Simulation summary

Task: estimate the HLE17 result for a (010)-oriented orthorhombic Cd2 Hg1 O3 surface in Imm2 (slab thickness = 16.2 Å).
Answer: calculated minimum direct band gap 0.731 eV

Task: estimate the DFT-PBEsol result for a (10-10)-oriented trigonal Al5 N6 Sc1 surface in P31m (slab thickness = 9.6 Å).
Answer: calculated minimum direct band gap 3.031 eV

Task: estimate the optB86b-vdW result for a (010)-oriented monoclinic H1 O1 S1 Y1 surface in P2_1/m (slab thickness = 9.7 Å).
Answer: calculated minimum direct band gap 2.926 eV

Q: What does HISS give for a (11-20)-oriented trigonal H1 K1 Na1 P1 surface in P3m1 (slab thickness = 14.9 Å)?
A: The calculated minimum direct band gap is 1.942 eV.

Task: estimate the hybrid DFT (HSE06) result for orthorhombic Cd1 Cs1 F5 K2 in Immm.
Answer: calculated minimum direct band gap 6.565 eV

Q: What does HISS+SOC give for tetragonal Ga4 In1 Sb5 in I-4?
A: The calculated minimum direct band gap is 0.661 eV.

Task: estimate the HSE06+D3 result for monoclinic Se8 Sn3 Zr1 in P2/m.
Answer: calculated minimum direct band gap 0.923 eV

Task: estimate the hybrid DFT (HSE06) result for a (110)-oriented cubic Bi1 La1 Ni1 surface in F-43m (slab thickness = 4.7 Å).
Answer: calculated minimum direct band gap 1.022 eV

Q: What does HISS give for a (100) film of Fr2 I4 Sn1 (approximately 9 Å thick, indexed in the ordered unit cell, with Br on the outermost I sites)?
A: The calculated minimum direct band gap is 2.100 eV.

Task: estimate the TM result for a (10-10)-oriented rhombohedral Pb3 S4 Sn1 surface in R-3m (slab thickness = 6.0 Å) (remark: doubtful: the gap is so narrow that the bands may be crossed or inverted).
Answer: calculated minimum direct band gap 0.098 eV

Q: What does r²SCAN+rVV10 give for a (11-20)-oriented rhombohedral H1 K1 S1 surface in R3m (slab thickness = 9.8 Å)?
A: The calculated minimum direct band gap is 3.613 eV.

Task: estimate the rMS-RPBEl result for a (100)-oriented orthorhombic Hg2 S3 Zn1 surface in Cmc2_1 (slab thickness = 18.1 Å).
Answer: calculated minimum direct band gap 1.027 eV

Q: What does DFT-PBEsol give for a (001)-oriented orthorhombic Ba1 Cr1 O4 surface in Cmcm (slab thickness = 15.9 Å)?
A: The calculated minimum direct band gap is 2.403 eV.
In experiments on bulk Ba1 Cr1 O4 (Pnma), the band gap is 2.63 eV (powder, UV-visible diffuse reflectance).

Q: What does HSE12s give for the (110) surface of MgZrNi2Bi2 in I-42d (8.7 Å film)?
A: The calculated minimum direct band gap is 0.277 eV.

Q: What does DFT (LDA) give for a (010)-oriented monoclinic Hg1 K2 Te2 surface in C2/m (slab thickness = 7.0 Å)?
A: The calculated minimum direct band gap is 1.702 eV.

Task: estimate the HISS+SOC result for a (10-10)-oriented rhombohedral Bi1 In1 Se2 surface in R-3m (slab thickness = 6.1 Å).
Answer: calculated minimum direct band gap 0.712 eV